DFT results

compound & symmetry & system & method & remark & result & expt. \\
\hline
NbTiO$_4$ & #119 & - & LDA & doubtful: the smearing may have much effect on the result & net magnetic moment μ 0.03 μB per atom & - \\
TaWCo$_6$ & #123 & - & PET-OMat-S (machine-learned potential) & without LO-TO splitting & maximum zone-center phonon frequency (no LO-TO splitting) 255 cm-1 & - \\
Cd$_3$SSe$_2$ & #119 & - & PET-OMat-S (machine-learned potential) & - & mean atomic volume 28.6 Å³/atom & - \\
Ti4Fe2O & C2/m & +1.5% biaxial strain in the (001) plane & r²SCAN & doubtful & D(E) averaged from about 0.2 eV below to about 0.2 eV above E$_F$ 0.854 states/eV per atom & - \\
In$_2$Al$_3$P$_2$As$_3$ & #160 & under 8 GPa pressure & r²SCAN & - & calculated band gap 0.95 eV & - \\
cubic SrTiO3 & Pm-3m & +2.4% uniaxial strain along [111] & PET-OMat-S (machine-learned potential) & - & mean atomic volume 12.4 Å³/atom & unstrained SrTiO3 (Pm-3m): volume = 11.91 Å³/atom (diffraction) \\
baddeleyite-type hafnium oxide & - & - & GGA-PBE & - & hole eff. mass (directional harmonic avg.) 2.362 m_e & - \\
ScCu$_2$InO$_4$ & #164 & - & GGA-PBEsol & doubtful & relative permittivity ε$_r$ (electronic contribution, averaged over directions) 5.781; directionally averaged long-wavelength refractive index 2.404 & - \\
W2MoO6 & P3m1 & - & rVV10 & - & lowest zone-center optical phonon frequency (negative if imaginary) 21.44 cm-1 & - \\
In$_2$Ga$_5$As$_7$ & #160 & +2% (0001) biaxial strain, out-of-plane dimension fixed & GGA-PBE & - & average nearest-neighbor distance ⟨d$_{NN}$⟩ 2.533 Å; smallest first-neighbour distance of gallium 2.499 Å; longest Ga–X distance (X = first-shell neighbor) 2.571 Å & - \\
wurtzite SiGe & - & - & GGA-PBE & - & lattice constant a 3.941 Å; c lattice constant 6.508 Å; volumetric mass density 3.820 g/cm^3; average nearest-neighbor distance ⟨d$_{NN}$⟩ 2.418 Å & - \\
Zr$_3$HfO$_8$ & #123 & under 6 GPa pressure & r²SCAN & - & volume strain ε$_V$ -2.179 % & - \\